With LDA, we obtain for ZnSnO2 in P21/m a volume of 14.4 Å³ per atom.
With PBEsol, we obtain for CdZnSSe in P3m1, #156 (biaxially strained by -1% in the (0001) plane) a volume of 23.2 Å³ per atom.
Calculations on ordered InP0.5As0.5 in P3m1, #156 with r2SCAN+D4 yield a volume of 26.8 Å³ per atom.
With PET-OMAD-S (machine-learned potential), we obtain for Hg2P3Cl in C2/c (+1.6% uniaxial strain along [100]) a volume of 21.6 Å³ per atom.
With MS2, we obtain for AlYO3 in P3m1, #156 a volume of 12.0 Å³ per atom. Experimentally, AlYO3 (P63/mmc) has a volume of 12.34 Å³/atom (diffraction).
With PET-OMAD-S (machine-learned potential), we obtain for ordered W0.75Mo0.25 in C2/m, #12 (R-3m atomic arrangement) a volume of 15.6 Å³ per atom.
Calculations on SiGe2C in P-4m2, #115 (+1.5% axial strain in the [100] direction) with PBE yield a volume of 17.1 Å³ per atom.
Calculations on Ta3TiC4 in Pmmm, #47 (+3% axial strain in the [010] direction) with PET-MAD-S 1.6 (machine-learned potential) yield a volume of 11.1 Å³ per atom.